ordered Zr0.5Ti0.5O2 (C2/m, No. 12), (100) slab, 12.1 Å thick film | revPBE | theoretical band gap: 3.0 eV [experiment: bulk Zr0.5Ti0.5O2 (alloy, Pbcn): band gap 3.65 eV (diffuse reflectance at room temperature)]
ordered CdS0.5Se0.5 (R3m, No. 160), (11-20) slab, 8.4 Å thick film | HSE06@PBE | theoretical band gap: 2.4 eV
ZnTe (zinc telluride) (P6_3mc, No. 186), (10-10) slab, 7.4 Å thick film | HSE06@PBE | theoretical band gap: 2.3 eV [experiment: bulk ZnTe (cubic, F-43m): band gap 2.26 eV (300 K)]
ordered Ga1.5Al0.5O3 (R3, No. 146) | RPBE | theoretical band gap: 3.1 eV [experiment: Ga1.5Al0.5O3 (alloy, monoclinic beta, C2/m): band gap 5.15 eV (film, XPS energy loss onset)]